DFT results

H2MnO2 [C2/m], Ni substituting for Mn, 1 in 6 / LAK / net spin moment of the cell: 3 μB / largest spin moment on one atom: 4.553 μB
Ga6Sb4AsP [Cm] / r2SCAN+D3(BJ)-ATM (remark: doubtful: it includes the strain energy of another functional's geometry) / energy of mixing from Ga3Sb2As and Ga3Sb2P in the Imm2 structure: 0.495 meV/atom
α-SnSe [Pnma, No. 62], 2D form, 3 layers / PBEsol / ionization potential: 4.4 eV [lab value: SnSe (orthorhombic (GeS-type, Pnma)): ionisation energy 4.92 eV ((100) face, XPS secondary cut-off)]
zinc-blende GaP [F-43m], neutral H interstitial, 32-atom cell / PBE / calculated widest gap near the Fermi level: 1.042 eV / calculated gap between filled and empty levels: 0.000 eV [lab value: undoped GaP (zincblende, F-43m): band gap 2.25 eV (indirect)]
Ga2Al2SnO8 [C2/m, No. 12], neutral Al vacancy (VAl), 39-atom cell, from the pure elements / PBEsol / formation energy: 12.5 eV
HfTiO4, (001) film, about 7 Å thick (on the ordered crystal's own axes) / PBEsol / electron affinity: 4.1 eV
TiVSi4 [Amm2, No. 38], (010) surface plane, 5.2 Å film / PBEsol / work function: 4.6 eV
ordered W0.5Mo0.5Se2 [Pmma, No. 51], 2D form, 2 layers / r2SCAN / hole mass (harmonic mean over directions): 1.184 m_e
CuAl2SiN4 [P-6m2], neutral Al-on-Si antisite, 32-atom cell / RPBE / density of states within about 0.4 eV of the Fermi level: 0.224 states/eV per atom
β-NaBH4 [P42/nmc, No. 137], (001) surface plane, 8.7 Å film / HSE06 / calculated band gap: 6.9 eV
Ta2CS, (11-20)-oriented slab, about 8 Å thick (on the ordered crystal's own axes) / PBEsol / lattice constant a: 5.600 Å / lattice constant b: 6.238 Å / mean distance to the nearest neighbour: 2.234 Å / height between the outermost atoms: 6.692 Å
TaNbSi [P3m1, No. 156] / PBE / formation energy: 0.0 eV/atom
Ti4Al3Si5 [Cm, No. 8] / PBEsol / density: 3.922 g/cm³ / mean distance to the nearest neighbour: 2.558 Å / lattice constant a: 7.224 Å / lattice constant b: 7.333 Å / lattice constant c: 6.843 Å / β of the conventional cell: 105.3 °
YSc2InN4 [P2/m], neutral Y vacancy, 32-atom cell, from the pure elements / PBEsol / formation energy: 8.9 eV
Ca2Ti2MnO8 [C2/m], (110) surface, 15.6 Å film / B3LYP / magnetic moment: 0.2 μB/atom
Nb2Mo3 [C2/m], (100) surface, 19.4 Å film / rev-vdW-DF2 / work function: 3.8 eV
GeCSi6 [Pm, No. 6] / PBE / volume: 18 Å³/atom
Cd2ZnSTe2 [P3m1, No. 156], (11-20) surface plane, 6.5 Å film / PBEsol / electron affinity: 3.8 eV
CsAg2I3 [Cmcm, No. 63], neutral Cu interstitial (Cu_i), 24-atom cell, from the pure elements / PBE (remark: doubtful: it includes the strain energy of another functional's geometry) / formation energy: 2.2 eV
zabuyelite (Li2CO3) [C2/c, No. 15], (001) surface plane, 11.5 Å film / r2SCAN / electron affinity: 0.7 eV
Sn3PbS4 [Pm-3m, No. 221] / LDA / bulk modulus: 68 GPa
zinc-blende FeN [F-43m], (110) surface, 4.4 Å film / PBEsol (remark: doubtful) / work function: 4.8 eV
Bi4SSe5 [C2/m] / PET-OMat-S+D3(BJ) (machine-learned potential) / formation energy: -0.4 eV/atom
In2BiTe3, (10-10)-oriented slab, about 8 Å thick ({211} on the underlying cubic axes), with Y for the outermost In / PW91 / work function: 4.9 eV
InS [Pnnm, No. 58], As dopant on a S site (AsS), 6.25% As / PBE (remark: doubtful) / lattice constant a: 5.055 Å
CoCu [P-6m2] / PBEsol / density of states within about 0.2 eV of the Fermi level: 1.052 states/eV per atom / mean Fermi velocity: 3.106 10⁵ m/s / spin polarisation near the Fermi level: -67.72 % / largest spin moment on one atom: 1.618 μB / shear modulus (Hill average): 74.03 GPa / Young's modulus (Hill average): 197.8 GPa
GaAlO3 [P1, No. 1] / PBE+D3(BJ) / calculated widest gap near the Fermi level: 3.291 eV / calculated gap between filled and empty levels: 3.291 eV [lab value: GaAlO3 (alloy, R-3c): band gap 6.45 eV (film, XPS energy-loss onset)]
ordered Mg0.5Zn0.5Sn2O5 [Amm2, No. 38], In dopant on a Sn site (InSn) (site 1 of 2), 1 in 12 / MACE-MPA-0 (machine-learned potential) / substitution energy: 0.8 eV
ordered Ga0.875Al0.125Sb0.125P0.25As0.625 [Pm, No. 6] / r2SCAN (remark: doubtful: it includes the strain energy of another functional's geometry) / formation energy: -0.4 eV/atom
TaNbP2 [Imm2], (010) surface, 8.4 Å film / PBE / surface energy: 2.7 J/m2
BiNbO4 [Pmn21] / PBEsol / formation energy: -2.0 eV/atom
ScInO3 [R32, No. 155], neutral In vacancy (VIn), 40-atom cell, from the pure elements / PBE / formation energy: 7.8 eV